Computed values

rhombohedral Mg2Co3Si (R-3m) / r2SCAN meta-GGA / E_f: -0.20 eV/atom
rhombohedral KCr3(SO4)2(OH)6 (R-3m) / r2SCAN+U / G-modulus: 44 GPa / Young's modulus: 104 GPa
SrCu2O2 (I41/amd) / r2SCAN+rVV10 / E_f: -1.55 eV/atom
beta-In2Se3 (R-3m) / DFT (PBE) / average volume per atom: 28.3 Å³/atom [experimental value: volume 27.85 Å³/atom (diffraction)]